Simulation summary

Within DFT-LDA, a (110) slab of Hf2NbGa (about 7 Å thick) is found to have a work function φ of 4.63 eV.
Within SG4, monoclinic La3PdZn in C2/m (remark: doubtful: it includes the strain energy of another functional's geometry) is found to have a formation enthalpy of -0.37 eV/atom.
Within r2SCAN meta-GGA, Li substituting for Pd (site 2 of 4) in YMn2Pd9 in P4/mmm (1 in 18) (remark: not the ground state) is found to have a substitutional energy of -0.40 eV.
monoclinic LuInTeSe in Cm was studied in PET-OMAD-S (machine-learned potential), where its formation enthalpy equals -0.92 eV/atom.
Within v2-sregTM, the (0001) face of rhombohedral Fe4Co3 in R-3m (17.0 Å film) (remark: doubtful) is found to have a DOS near EF (about ±0.2 eV) of 0.556 states/eV per atom and a spin polarization ratio near the Fermi energy of -41.68 %.
Within HSEsol, the (1 1 0) face of tetragonal ordered MgSe0.5Te0.5 in P4/mmm (14.3 Å film) (remark: doubtful: it includes the strain energy of another functional's geometry) is found to have a surface energy of 0.27 J/m^2.
A neutral vanadium antisite on the silver site in tetragonal KAg2VO4 in I-42m (32-atom cell) was studied in DFT (PBEsol) (remark: doubtful: the moment doesn't fit the electron count, so bands are partly filled on this k-mesh), where its total magnetization of the cell equals 3.224 Bohr magnetons and its maximum atom-resolved spin moment equals 1.424 Bohr magnetons.
A neutral C interstitial in Cs2LiCoC6N6 in Fm-3m (32-atom cell) was studied in HSE06 hybrid DFT, where its computed largest gap near EF equals 3.699 eV, its computed ε(lowest unoccupied) − ε(highest occupied) equals 3.699 eV and its total magnetization of the cell equals 2 Bohr magnetons.
Within r2SCAN meta-GGA, hydrogen on the oxygen site (site 3 of 4) in orthorhombic NbVO5 in Pnma (1 in 20) (remark: doubtful: the moment doesn't fit the electron count, so bands are partly filled on this k-mesh) is found to have a total magnetization of the cell of 0.833 Bohr magnetons and a maximum atom-resolved spin moment of 0.130 Bohr magnetons.
A freestanding sheet of trigonal Mg2Al2Se5 in P-3m1 (1 layer) was studied in GW (G0W0@PBEsol), where its computed direct gap Eg,dir equals 2.990 eV.
Within HSE06 hybrid DFT, phosphorus on the oxygen site (4-fold site) in orthorhombic strontium tin oxide in Imma (16.7% P) is found to have a computed ε(lowest unoccupied) − ε(highest occupied) of 0.140 eV, a total magnetization of the cell of 1 Bohr magnetons and a maximum atom-resolved spin moment of 0.369 Bohr magnetons.
cubic Zn3PbS4 in Pm-3m was studied in HSE06 hybrid DFT (remark: doubtful: it includes the strain energy of another functional's geometry), where its PbS–ZnS mixing energy (Fm-3m endmembers as reference) equals 184.4 meV/atom.
Within PET-OMAD-S (machine-learned potential), orthorhombic ordered Mo0.25W0.75Pt in Fmm2 is found to have a vt (polycrystal) of 2.717 km/s and a Debye temperature from elastic constants of 366.1 K.
A neutral iridium vacancy in cubic Ir3In7 in Im-3m (40-atom cell, Ir-rich) was studied in r2SCAN meta-GGA (remark: doubtful), where its formation enthalpy equals 0.65 eV.
Within r2SCAN meta-GGA, cubic GdMn4Cu3O12 in Im-3 is found to have a DOS near EF (about ±0.4 eV) of 0.189 states/eV per atom, a spin polarization ratio near the Fermi energy of 20.56 % and a maximum atom-resolved spin moment of 6.965 Bohr magnetons.
Within SOGGA, the (11-20) face of trigonal Hf2ZrTiN4 in P3m1 (4.6 Å film) is found to have a DOS near EF (about ±0.2 eV) of 0.648 states/eV per atom.
Within AM05, a neutral S vacancy in LiAg2SbS4 in I-4 (32-atom cell, from the pure elements) (remark: doubtful: it includes the strain energy of another functional's geometry) is found to have a formation enthalpy of 0.57 eV.
Ta5NbC6 in P-3m1 was studied in r2SCAN meta-GGA, where its a equals 3.155 angstrom and its lattice constant c equals 15.49 angstrom.
Within r2SCAN meta-GGA, arsenic on the tin site in L12 Ni3Sn in Pm-3m (1 in 8) is found to have an a of 3.675 angstrom, an average distance from the dopant site to its 12 nearest neighbors of 2.545 angstrom and a ΔV_atom/V_atom of -1.382 %.
monoclinic Ag2CdP2S6 in C2/c was studied in HSE06+D3, where its computed bandgap energy equals 3.00 eV. In the lab, it shows a band gap of 2.49 eV (298 K, diffuse reflectance).
Sodium on the zirconium site in monoclinic zirconium disilicide in C2/c (1 in 10) was studied in r2SCAN meta-GGA, where its DOS near EF (about ±0.4 eV) equals 0.205 states/eV per atom.
The (001) surface of Y2Pt in Pnma (17.4 Å film) was studied in r²SCAN+D3(BJ)-ATM, where its work function φ equals 2.82 eV.
A neutral gold vacancy (site 5 of 5) in tetragonal MgAu14Al in P4/mmm (32-atom cell, from the pure elements) was studied in HSE06 hybrid DFT (remark: doubtful: it includes the strain energy of another functional's geometry), where its formation enthalpy equals 0.64 eV.
Within TM, a neutral aluminum vacancy (site 1 of 2) in tetragonal Al3B2As5 in I-4m2 (50-atom cell) (remark: doubtful) is found to have a total magnetization of the cell of 0.476 Bohr magnetons and a maximum atom-resolved spin moment of 0.074 Bohr magnetons.
tetragonal Cs3RbPd2H8 in P-4 was studied in HSE06 hybrid DFT (remark: doubtful), where its reciprocal of the direction-averaged inverse hole effective mass equals 8.566 mₑ.
Within DFT (PBEsol), D019 WIr3 is found to have a computed bandgap energy of 0.00 eV.
Ruthenium on the tantalum site (6-fold site) in hexagonal Ta4AlC3 in P6_3/mmc (3.12% Ru) was studied in DFT (PBEsol), where its DOS near EF (about ±0.4 eV) equals 0.328 states/eV per atom.
Within r²SCAN+rVV10, rhombohedral Ba2IrNiZn6 in R-3m is found to have a DOS near EF (about ±0.2 eV) of 0.283 states/eV per atom.
The (110) surface of CoCu2Al2 in I4mm (4.2 Å film) was studied in HISS (remark: doubtful: it includes the strain energy of another functional's geometry), where its surface energy equals 1.06 J/m^2.
Within optB88-vdW, the (101) surface of Ti4SiBi2 in I4/mcm (8.9 Å film) (remark: doubtful: it includes the strain energy of another functional's geometry) is found to have a surface energy of 1.56 J/m^2.
tetragonal Ca4Sb2N in I4/mmm was studied in r²SCAN-L (remark: doubtful: it includes the strain energy of another functional's geometry), where its formation enthalpy equals -1.15 eV/atom.
Within rVV10, iridium on the sulfur site (site 2 of 3) in monoclinic titanium trisulphide in P2_1/m (1 in 24) is found to have a total magnetization of the cell of 0.944 Bohr magnetons and a maximum atom-resolved spin moment of 0.417 Bohr magnetons.